Crystal; Symmetry; Theory; Remark; Result; experiment
Na₃TaSe₂S₂; Fmm2, orthorhombic; HISS; -; volume 30 Å³ per atom; -
WSTe; R3m, rhombohedral; r2SCAN+rVV10; -; volume 22 Å³ per atom; -
Mg₄Ag₅PdSn₂; Cm, monoclinic; GGA-PBEsol; -; enthalpy of formation -0.3 eV atom⁻¹; -
RbCaIrH₆; F4̄3m, cubic; r²SCAN; -; "lowest q = 0 optical phonon frequency ν_opt (minus sign if imaginary) 95.93 1/cm; direction-averaged optical dielectric constant 3.455; orientationally averaged refractive index in the long-wavelength limit 1.859; linear birefringence (e-ray index minus o-ray index) 0.000"; -
lithium hydride (LiH); R3m, rhombohedral; BEEF-vdW; -; volume 8 Å³ per atom; LiH (Fm-3m): volume = 8.16 Å³/atom (diffraction)
Ruddlesden–Popper K₂SrTa₂O₇; -; GGA-PBEsol; doubtful: two programs disagree under PBEsol; static εr 48; -
La2CdCuSi2; P-6m2; MS-PBEl; -; density of states within about 0.2 eV of the Fermi energy 0.766 states/eV per atom; -
Mo₂SSe₃; C2/m, monoclinic; DD-r2SCANH; -; calculated electronic band gap 1.2 eV; -
NbCoNiAl; F4̄3m, cubic; SevenNet-l3i5 (machine-learned potential); -; volume 13 Å³ per atom; -
MgBi₂S₆; C2/m, monoclinic; MACE-MPA-0 (machine-learned potential); without LO-TO splitting; highest Γ-point phonon frequency 491 1/cm; -
MgZrP₂; R3̄m, rhombohedral; r²SCAN; -; enthalpy of formation -1.1 eV atom⁻¹; -
HfMnPdRh; F4̄3m, cubic; GGA-PBEsol; -; volume 16 Å³ per atom; -